Simulation summary

monoclinic MoO₆W (space group Pm), nanosheet, 1 ML by rev-vdW-DF2 (remark: doubtful) => VBM depth below vacuum 8.34 eV
rhombohedral PtRu₂ (space group R32), neutral missing Pt atom, supercell of 24 atoms by r²SCAN => average nearest-neighbor outward relaxation at the defect site -0.053 Å, greatest distance moved by any host atom 0.116 Å
orthorhombic MoTi (space group Cmmm) by GGA-PBE => atomic volume 15.9 Å^3/atom
galena (PbS) (space group Fm3̄m), (001) face, 11.8 Å thick by HSE06 => theoretical band gap 1.74 eV [measured: bulk PbS (galena, Fm-3m): band gap 0.4 eV]
orthorhombic NiSi (space group Pmmn) by PW91 => near-Fermi-level density of states (DOS, window half-width ≈ 0.2 eV) 0.292 states/eV per atom, average v_F 5.746 10⁵ m/s
orthorhombic Cd₂O₄Sn (space group Pbam) by SevenNet-0 (machine-learned potential) => atomic volume 13.3 Å^3/atom [measured: volume 12.51 Å³/atom (diffraction)]
rhombohedral CuGaSTe (112̄0) (space group R3m), 7.9 Å thick by HSE06 => theoretical band gap 1.61 eV
monoclinic Al₂GaInN₆Sc₂ (space group C2) by optB88-vdW (remark: doubtful: it includes the strain energy of another functional's geometry) => formation energy per atom -1.14 eV atom⁻¹
orthorhombic AlCN₃NbTa₂ (space group Pmm2) by MACE-MPA-0 (machine-learned potential) => atomic volume 10.6 Å^3/atom
wurtzite CdTe (space group P63mc), (10-10) surface, 12.1 Å film by PW91 (remark: doubtful: it includes the strain energy of another functional's geometry) => surface energy γ 0.22 J/m^2
orthorhombic CdPb₃Se₅Sn₂Te (space group Cmmm) by GGA-PBEsol (remark: doubtful: the cell and its end members may not have kept one structure) => energy of mixing ΔE_mix (reference states: Pb₃CdSn₂Te₆ and Pb₃CdSn₂Se₆, both in space group Cmmm) 11.42 meV per atom
rhombohedral GaIn₃P₄ (space group R3m), Pb-for-In substitution (site 1 of 3), site fraction 1/12 by r²SCAN => a-axis lattice constant 4.118 Å, unit cell dimension c 40.43 Å, ⟨d⟩ from the doped site to its 4 NNs 2.663 Å, relative variation of the volume per atom 1.567 %
Mn2NiAg (space group P4/mmm) by GGA-PBE => formation energy per atom 0.12 eV atom⁻¹
LaYAl6 (space group P-6m2), (11-20) surface, 9.6 Å film by r²SCAN => work function Φ 3.60 eV
B2 NiAl (space group Pm-3m), (110) surface, 10.1 Å film by GGA-PBEsol => near-Fermi-level density of states (DOS, window half-width ≈ 0.2 eV) 0.483 states/eV per atom
trigonal AlGa₅N₅P (space group P3m1) by GGA-PBE => near-Fermi-level density of states (DOS, window half-width ≈ 0.4 eV) 0.054 states/eV per atom